[DFT (r2SCAN)] MgMn2Hg2Te5 (Imm2): volume = 33.7 Å³ per atom
[DFT (r2SCAN)] Cd2SnGeAs4 (Ama2): volume = 27.2 Å³ per atom
[r2SCAN+D3(BJ)-ATM] chalcopyrite silver indium ditelluride: volume = 33.6 Å³ per atom; vs experimental value: volume = 33.02 Å³/atom (diffraction)
[MS-B86bl] cassiterite (stannic oxide): volume = 12.4 Å³ per atom; vs experimental value: volume = 11.91 Å³/atom (diffraction)